1. trigonal Tl₂Pb₂Ge₂O₇ [P3̄m1]: DFT (r2SCAN) volume 18.2 Å3/atom
2. triclinic Ag₄SF [P1̄]: DFT (r2SCAN) volume 17.0 Å3/atom
3. K3Mg20In14 [Pm-3m]: DFT (r2SCAN) volume 25.0 Å3/atom; vs experimental value: volume = 25.20 Å³/atom (293 K, diffraction)
4. orthorhombic Sr₃SnAs₄ [Pnma]: r2SCAN+rVV10 volume 28.8 Å3/atom